Simulation summary

Q: What does r2SCAN0 give for SnGa2GeS6 (Fdd2, no. 43)?
A: The calculated smallest direct band-gap energy E_g,dir is 3.04 eV.

When RbBr (Fm-3m) is measured, the highest zone-centre phonon is 88 cm⁻¹ (film, far-infrared transmission).
Task: estimate the BEEF-vdW result for rock-salt RbBr (remark: without LO-TO splitting).
Answer: maximum zone-center phonon frequency (no LO-TO splitting) 79 1/cm

When Fe3Si (Fm-3m) is measured, the formation enthalpy is -93.8 kJ/mol, or -0.243 eV/atom (298 K).
Task: estimate the r2SCAN+rVV10 result for Fe3Si (Fm-3m).
Answer: formation energy from the elements -0.22 eV per atom

In the lab, ZnF2 (P42/mnm) shows a shear modulus of 39.4 GPa, a Poisson's ratio of 0.334 (rutile, 296 K, Hill average from single-crystal elastic constants, ultrasonic pulse), a C11 of 125.5 GPa, a C12 of 91.8 GPa and a C13 of 83 GPa.
Task: estimate the HSEsol result for rutile ZnF2.
Answer: rigidity modulus μ of the isotropic aggregate 40.5 GPa, Young's modulus (isotropic average) 109 GPa, effective isotropic Poisson ratio 0.348, elastic stiffness coefficient c11 139 GPa, elastic stiffness coefficient c12 105 GPa and elastic stiffness coefficient c13 99.0 GPa

In the lab, ZnCu (Pm-3m) shows a C44 of 82.3 GPa (0 K, ultrasonic pulse-echo down to 4.2 K).
Q: What does PBE+D3 give for β-brass (ZnCu) (Pm-3m, no. 221)?
A: The elastic stiffness coefficient c33 is 144 GPa, the elastic stiffness coefficient c44 is 102 GPa and the elastic stiffness coefficient c66 is 102 GPa.

Q: What does MS2 give for hexagonal Pd2Ge (P-62m, no. 189)?
A: The total magnetic moment per atom is 0.00 μB per atom.

In the lab, C (Fd-3m) shows a band gap of 5.4 eV (diamond, 300 K).
Q: What does PBE0 give for cubic diamond (C) (at the r2SCAN geometry)?
A: The calculated band gap E_g is 6.05 eV.

In the lab, KI (Fm-3m) shows a zone-centre TO phonon of 101 cm⁻¹ (table mostly at 300 K).
Task: estimate the SCAN result for NaCl-type KI.
Answer: zone-center TO phonon frequency 103 1/cm

In experiments on KEuGeS4 (P21), the volume is 25.33 Å³/atom (167 K, diffraction).
Q: What does AM05 give for KEuGeS4 (P21)?
A: The volume per atom is 26.4 Å³ per atom.

Experiment gives NiSO4 (Cmcm) a formation enthalpy of -873 kJ/mol (orthorhombic, 298 K).
Task: estimate the LAK result for NiSO4 (Cmcm, no. 63).
Answer: formation energy from the elements -1.54 eV per atom

Q: What does PBE+D3 give for trigonal ZrLi2F6 (remark: the highest polar mode's)?
A: The zone-center TO phonon frequency is 481 1/cm.

Q: What does LAK give for A15 Nb3Al (Pm-3n)?
A: The volume per atom is 18.1 Å³ per atom.

Q: What does r2SCAN+rVV10 with independent particles and HSE06's gap, where absorption reaches 1 per μm give for BiCdO2Cl (P21/m) (on the r2SCAN+rVV10 structure) (remark: by direct transitions alone, 0.18 eV above the indirect gap)?
A: The calculated optical gap is 4.35 eV.

Experimentally, Sn2P2Se6 (P21/c) has a band gap of 1.73 eV (single crystal).
Q: What does HSE06, corrected for spin-orbit coupling give for Sn2P2Se6 (P21/c, no. 14)?
A: The calculated band gap E_g is 1.91 eV.

Experimentally, Sc5Sn3 (P63/mcm) has a volume of 22.85 Å³/atom (diffraction).
Q: What does r2SCAN+D3 give for the Sc-Sn compound Sc5Sn3 (P63/mcm, no. 193)?
A: The volume per atom is 23.0 Å³ per atom.

When Pd3P2S8 (P-3m1) is measured, the volume is 22.54 Å³/atom (diffraction).
Q: What does OFR2 give for Pd3P2S8 (P-3m1, no. 164)?
A: The volume per atom is 23.1 Å³ per atom.

As measured, CdCs2Ge3S8 (P212121) has a band gap of 3.38 eV (orthorhombic).
Q: What does G0W0 and the Bethe-Salpeter equation, for the lowest exciton, which may be dark or indirect give for CdCs2Ge3S8 (P212121, no. 19) (lattice parameters and atomic positions from r2SCAN+rVV10)?
A: The calculated optical gap is 3.57 eV.

Q: What does DFT (r2SCAN) give for γ-Ag2WO4 (Fd-3m)?
A: The volume per atom is 14.6 Å³ per atom.

In the lab, GaSb (F-43m) shows a band gap of 0.72 eV (sphalerite).
Task: estimate the G₀W₀@r2SCAN, plus r2SCAN's shift by spin-orbit coupling result for zinc-blende GaSb (F-43m, no. 216) (lattice parameters and atomic positions from r2SCAN+rVV10).
Answer: calculated smallest direct band-gap energy E_g,dir 0.70 eV

In the lab, UAs2 (P4/nmm) shows a volume of 21.15 Å³/atom (diffraction).
Q: What does BLYP give for UAs2 (P4/nmm)?
A: The volume per atom is 23.1 Å³ per atom.

Experiment gives Ag (Fm-3m) a longitudinal speed of sound of 3.71 km/s (polycrystal), a transverse speed of sound of 1690 m/s (fcc) and a Debye temperature of 225 K (compiled low-temperature limit).
Task: estimate the revTPSS result for Ag (Fm-3m).
Answer: speed of sound for longitudinal waves 4.04 km/s, transverse sound velocity 1.91 km/s and θ_Debye 246 K

Q: What does PBE+D3 give for the Ce-Ni compound Ce7Ni3 (P63mc, no. 186) (remark: it relaxed far from the starting structure)?
A: The formation energy from the elements is -0.11 eV per atom.

Experiment gives NaI (Fm-3m) a band gap of 5.9 eV (at an uncertain temperature).
Q: What does hybrid DFT (HSE06) give for NaI (sodium iodide) (Fm-3m, no. 225)?
A: The calculated smallest direct band-gap energy E_g,dir is 4.62 eV.

When NiNaO2 (C2/m) is measured, a = 5.319, b = 2.845, c = 5.583 Å (Rietveld refinement of powder X-ray and neutron diffraction, on the paper's own axes).
Q: What does r2SCAN+U give for O'3-NiNaO2?
A: The a-axis lattice constant is 5.338 Å, the unit-cell parameter b is 2.831 Å, the lattice constant c is 5.572 Å and the interaxial angle β is 110.92 degrees.